First-principles data

According to RPBE, BaBi2 (P21/m) (compare: mixture) has a volume calculated with the RPBE functional of 40.40 A^3/atom and a RPBE enthalpy of formation ΔH_f at 0 K of -0.640 eV per atom.
According to DFT-r2SCAN, a (310) slab of Ho5CuS4 (I4/m) has a vacuum work function of 2.87 eV.
According to Boltzmann equation in r²SCAN, TiGe2O6 (C2/c) has a wave-like tunneling fraction of the lattice thermal conductivity at 300 K from the Boltzmann transport equation with r2SCAN of 13.75 %, a max/min LTC anisotropy at 300 K (DFT-r2SCAN + BTE) of 1.96, a minimum principal component of κ_ph(300 K) from the BTE at the r²SCAN level of 2.48 W m⁻¹ K⁻¹, a mean phonon Γ/ω (r2SCAN, 300 K) of 2.7 % and a lattice thermal conductivity (κ_xx + κ_yy + κ_zz)/3 at 300 K (r2SCAN, BTE) of 3.36 W m⁻¹ K⁻¹.
According to DFT-r2SCAN, Nb13Pd3 (R-3m) has a net magnetic moment μ of 0.00 μB per atom.
At the DFT-r2SCAN level, Fe5Ga3 (Cmmm) shows a highest magnetic moment on any atom of 2.78 μB, a magnetisation μ_0M of 1.50 T, an unsigned degree of spin polarisation at E_F of 12 % and an energy change from FM to the most stable non-FM ordering of 74 meV per magnetic atom.
At the r²SCAN with the gap of HSE06, with independent particles level, Hf3GeO8 (I-42m) shows a film extinction coefficient at 193 nm of 0.02 and a Re(ñ) of the film at 193 nm of 2.63.
According to DFT-HSE06, Ba3Lu2O6 (P42/ncm) has a computed lowest direct bandgap of 3.88 eV and a computed E_g (with SOC) of 3.88 eV.
According to r²SCAN+rVV10, LaBi2O4I (P4/mmm) has an average volume per atom of 19.3 A^3/atom. In experiments on it, the volume is 19.32 Å³/atom (diffraction).
According to DFT-r2SCAN, Sr3Ga2N4 (Pnna) has a shear elastic modulus of 44 GPa and an E of 114 GPa.
At the DD-r²SCANH with spin-orbit coupling level, rhombohedral perovskite LAO shows an excess of the smallest direct bandgap over the fundamental bandgap at the DD-r2SCANH level of 0.02 eV.
At the DFT-r2SCAN level, CsMgH3 (R-3m) shows a ΔE_f of -0.34 eV per atom.
At the r²SCAN with the gap of HSE06, with independent particles level, chalcopyrite lithium aluminum telluride shows a largest principal refractive index at 1550 nm of 2.42.
At the isotropic Eliashberg theory in r²SCAN level, Zr3Ta2C5 (R-3m) shows a superconducting critical temperature T_c from the isotropic Eliashberg equations of 3.6 K.
At the r²SCAN+U level, trirutile-type nickel antimonate shows an average volume per atom of 11.2 A^3/atom.
According to r²SCAN+DMFT at 600 K with a fixed double counting, paramagnetic, with an assumed rate for phonons, Fe3Co (P4/mmm) (double counting: fixed, kelvin: 600) has a DMFT thermopower in the paramagnetic state at 600 K of -1 uV/K.
According to HSE06+D3, CdSnI4 (R-3m) has an average volume per atom of 36.3 A^3/atom.
According to r²SCAN+U+rVV10, brownmillerite Sr2Fe2O5 (Ima2) has a ΔE_f of -2.42 eV per atom. Measurements on it find a formation enthalpy of -509.6 kcal/mol (298 K).
According to phonons alone in r²SCAN, at 300 K, LuPtSn (P-62m) has a mean free path of conduction electrons at 300 K with the r2SCAN meta-GGA of 11.2 nm.
According to DFT-r2SCAN, La3As2Cl (Immm) has a net magnetic moment μ of 0.00 μB per atom.
According to HSE06 with spin-orbit coupling, Si2Se (Cmcm) has an E_inv (HSE06, negative for inverted bands) of 1.15 eV, a SOC-included electronic gap at the HSE06 level of 0.50 eV and a topological gap (HSE06) of 0.00 eV.
According to DFT-r2SCAN, Ir3Zn (Imm2) has a ρ of 18.99 g/cm^3, a formation energy ΔE_cp relative to the most competing phases of -2 meV per atom, a crystal binding energy relative to isolated atoms of 5.83 eV per atom and a D(E_F) of 0.44 per eV per atom.
At the DFT-r2SCAN level, a (2-1-11) slab of Hf6ON2 (P-31m) shows a surface energy γ of 1.79 J m⁻².
At the r²SCAN+rVV10 level, a (100) slab of ordered BeTe0.75Se0.25 (P-4m2) shows a surface energy γ of 0.58 J m⁻².
At the DFT-r2SCAN level, TaBO4 (I41/amd) shows an ion-clamped dielectric constant of 4.78.